Calculated properties

According to DFT (PBEsol), Hf3SiO8 in R-3 (remark: doubtful: it includes the strain energy of another functional's geometry) has a formation energy from the elements of -3.21 eV/atom.
Experimentally, ZrTiO4 (orthorhombic alpha-PbO2 type, disordered, Pbcn) has a formation enthalpy of -2015 kJ/mol (powder, 298 K, oxide-melt solution calorimetry with tabulated oxide enthalpies). According to SevenNet-l3i5 (machine-learned potential), ordered Zr0.5Ti0.5O2 in Pmn2_1 has a formation energy from the elements of -3.12 eV/atom.